Computed values

Q: What does GGA-PBE give for MnFePtNi [Pmmm] (remark: not the ground state; doubtful: it includes the strain energy of another functional's geometry)?
A: The energy of formation is -0.11 eV/atom.

Task: estimate the PET-OMat-S (machine-learned potential) result for CoNiGeSi [Pmc21] (-1.5% uniaxial strain along [010]).
Answer: volume 12.7 Å³/atom

Task: estimate the GGA-PBE result for WPtS2Te2 [#187] (remark: doubtful: it includes the strain energy of another functional's geometry).
Answer: energy of formation 0.13 eV/atom

Task: estimate the GGA-PBEsol result for orthorhombic PtSi ((001)-plane biaxial strain: -2%).
Answer: lattice constant a 5.473 Å, lattice constant b 3.535 Å, lattice constant c 6.034 Å, density 12.70 g/cm³, mean distance to the nearest neighbour 2.412 Å and shortest distance from Pt to its first shell of neighbours 2.412 Å
Measurements on PtSi (Pnma) find a = 5.61, b = 3.6, c = 5.95 Å (powder, X-ray diffraction, on the paper's own axes). Measurements on unstrained PtSi (orthorhombic, Pnma) find a density of 12.4 g/cm³ (298 K).

Task: estimate the GGA-PBEsol result for BaSrTi2O6 [#225].
Answer: calculated band gap 1.83 eV
In the lab, Ba0.5Sr0.5TiO3 (alloy, Pm-3m) shows an optical gap of 3.2 eV (film, spin-coated at 8000 rpm on Si(100), annealed 850 C, reflectance Tauc plot).

Task: estimate the r²SCAN result for CuAlC2O6 [R-3] (-0.75% biaxial strain in the (0001) plane).
Answer: calculated smallest direct gap 1.824 eV

Task: estimate the SevenNet-0 (machine-learned potential) result for Zn2SnGeO6 [#146] ((0001)-plane biaxial strain: +2%).
Answer: volume 11.1 Å³/atom

Q: What does rev-vdW-DF2 give for SnW2MoS8 [P3m1] (remark: doubtful: it includes the strain energy of another functional's geometry)?
A: The energy of formation is -0.71 eV/atom.

Q: What does r²SCAN give for In2O3 [#60] ((001)-plane biaxial strain: +1%)?
A: The longest distance from In to its first shell of neighbours is 2.324 Å and the strain normal to the (001) plane is -0.875 %.

Q: What does GW (G0W0@PBE) give for CaS [#225] (with the lattice vectors of CaSe)?
A: The calculated smallest direct gap is 4.958 eV.
Experimentally, unstrained CaS (NaCl type, Fm-3m) has a smallest direct gap of 5.34 eV (single crystal, 2 K, direct gap at X point).

Q: What does GGA-PBE give for FeVO4 [#71]?
A: The volume is 9.5 Å³/atom.
Experiment gives FeVO4 (Cmcm) a volume of 11.86 Å³/atom (diffraction).

Task: estimate the GGA-PBEsol result for Pb2ZrSnO6 [#123] (remark: doubtful).
Answer: hole mass (harmonic mean over directions) 1.642 m_e

Q: What does r²SCAN give for RhCo2Ni [P4/mmm] (remark: doubtful: it includes the strain energy of another functional's geometry)?
A: The energy of formation is 0.03 eV/atom.

Task: estimate the r²SCAN result for PbBiSbTe4 [#119] (external pressure of 4 GPa).
Answer: volume 33.0 Å³/atom

Q: What does GW (G0W0@PBE) give for cubic SrTiO3 ((001)-plane biaxial strain: +3%)?
A: The calculated smallest direct gap is 3.487 eV.
In experiments on unstrained SrTiO3 (cubic perovskite, Pm-3m), the smallest direct gap is 3.77 eV (single crystal, 300 K, spectroscopic ellipsometry).

Task: estimate the GGA-PBE result for Li2TaNbO6 [Pmm2].
Answer: lowest optical phonon at the zone centre (negative if imaginary) 75.65 cm⁻¹, mean electronic relative permittivity 4.513 and long-wavelength refractive index (mean over directions) 2.124

Q: What does GGA-PBEsol give for HfZr2Ti2N5 [#160]?
A: The density of states within about 0.2 eV of the Fermi level is 0.369 states/eV per atom.

Q: What does GFN1-xTB (tight binding) give for Ga3Al2PAs4 [R3m] (+2% uniaxial strain along [0001])?
A: The volume is 23.0 Å³/atom.

Task: estimate the HSE06 result for a 2D sheet of ordered W0.5Mo0.5O3 (uniaxial strain of +1.5% parallel to the shortest primitive vector, no Poisson relaxation) (remark: doubtful).
Answer: electron affinity 6.81 eV

Q: What does MACE-MPA-0 (machine-learned potential) give for Sr2HfNbO6 [#123]?
A: The lowest optical phonon at the zone centre (negative if imaginary) is -44.12 cm⁻¹.

Q: What does SevenNet-0+D3(BJ) (machine-learned potential) give for ordered Cd0.5Zn0.5Te [#160]?
A: The volume is 31.3 Å³/atom.

Task: estimate the GGA-PBE result for NiCoO2 [#166] (remark: doubtful).
Answer: density of states within about 0.2 eV of the Fermi level 0.364 states/eV per atom

Task: estimate the GGA-PBE result for YAuO3 [R32] (on the lattice of YInO3).
Answer: density of states within about 0.2 eV of the Fermi level 0.911 states/eV per atom

Task: estimate the LDA result for CrSSe [#156] (biaxially strained by -4.5% in the (0001) plane, cell otherwise fixed).
Answer: calculated band gap 0.00 eV